First-principles data

| Compound | Space group | measured | Method | V/N [Å3/atom] |
|---|---|---|---|---|
| rutile-type IrO2 | - | volume 10.68 Å³/atom (diffraction) | DFT (PBE) | 10.8 |
| SnCu2Au | Ama2 | - | DFT (PBEsol) | 15.8 |
| BiLuLi2S4 | C2/m | - | DFT (PBEsol) | 19.9 |
| SnSiGe2 | P3m1 | - | DFT (PBE) | 26.1 |
| Mg2Ge3O8 | C2/m | - | DFT (r2SCAN) | 10.3 |
| Na4SiGeS5O | Cm | - | DFT (PBE) | 23.3 |
| 2H-WSSe | - | - | rev-vdW-DF2 | 19.2 |
| GeHfSiO6 | P2 | - | DFT (PBEsol) | 18.3 |
| Al6As2PSb3 | Cm | - | DFT (PBE) | 26.2 |
| AlBN2 | Cm | - | DFT (PBE) | 8.8 |
| Ga3PAsSb | P3m1 | - | PET-MAD-S 1.6+D3(BJ) (machine-learned potential) | 23.5 |
| NiAl4 | I4/m | - | DFT (PBE) | 14.6 |
| Sn2SSe3 | Cm | - | PET-OMat-S+D3(BJ) (machine-learned potential) | 25.1 |
| SnTiBa2O6 | Fm-3m | - | rigid-ion Morse (force field) | 13.4 |
| PbCaBa2O | P4/mmm | - | MACE-MPA-0 (machine-learned potential) | 30.9 |
| Sn2AsPCl2 | Pm | - | PET-OMat-S+D3(BJ) (machine-learned potential) | 29.2 |
| SnTi2SiO8 | I-4m2 | - | SevenNet-0 (machine-learned potential) | 11.1 |
| SnSi2 | I41/amd | - | PET-OMat-S (machine-learned potential) | 25.1 |
| MgHg3S3Se | Pm | - | PET-MAD-S 1.6 (machine-learned potential) | 26.2 |
| MoW2Ge6 | C222 | - | PET-MAD-S 1.6 (machine-learned potential) | 14.9 |
| Cu8Ag4Ni3Co | P3m1 | - | DFT (PBEsol) | 12.6 |
| NaMoO2 | R-3m | - | DFT (PBEsol) | 10.2 |
| Li2AgNaSe2 | P-4m2 | - | DFT (PBE) | 21.5 |
| chalcopyrite CdGeAs2 | - | - | DFT (PBEsol) | 25.0 |